PBE gives hexagonal cupric sulfide [P6<sub>3</sub>/mmc] an atomic volume of 15.0 Å³ per atom. When CuS (Cmcm) is measured, the volume is 16.71 Å³/atom (8 K, diffraction). r2SCAN predicts that perovskite KVF3 [Pm-3m] (remark: not the ground state) has an atomic volume of 14.1 Å³ per atom. Experiment gives it a volume of 14.10 Å³/atom (diffraction). PET-OMat-S (machine-learned potential) predicts that O3-NaScO<sub>2</sub> [R-3m] (at 4 GPa) has an atomic volume of 11.6 Å³ per atom. Measurements on NaScO2 (R-3m) at ambient pressure find a volume of 11.77 Å³/atom (diffraction). GFN1-xTB (tight binding) predicts that cubic Au1 Nb7 [Im-3m] has an atomic volume of 17.8 Å³ per atom. LDA predicts that HfCl2 [Fm-3m] has an atomic volume of 18.7 Å³ per atom. r2SCAN predicts that tetragonal Ge1 Ta1 W1 [I4mm] has an atomic volume of 16.1 Å³ per atom. PW91 predicts that cubic perovskite cesium cadmium tribromide has an atomic volume of 35.7 Å³ per atom. When it is measured, the volume is 30.28 Å³/atom (diffraction). MS2 predicts that wurtzite magnesium selenide [P6<sub>3</sub>mc] has an atomic volume of 26.2 Å³ per atom. r2SCAN predicts that trigonal C2 Hf2 N1 Zr1 [P-3m1] has an atomic volume of 12.4 Å³ per atom. PBEsol gives tetragonal Hf2 N4 Nb1 Zr1 [I-4m2] an atomic volume of 11.3 Å³ per atom. r2SCAN gives NiAs-type SnCu [P63/mmc] (at 2 GPa) an atomic volume of 18.2 Å³ per atom. As measured, SnCu (P63/mmc) at ambient pressure has a volume of 19.33 Å³/atom (diffraction). PET-MAD-S 1.6 (machine-learned potential) gives wurtzite ZnO [P63mc] (at 2 GPa) an atomic volume of 11.6 Å³ per atom. In experiments on ZnO (P63mc) at ambient pressure, the volume is 11.90 Å³/atom (298 K, diffraction).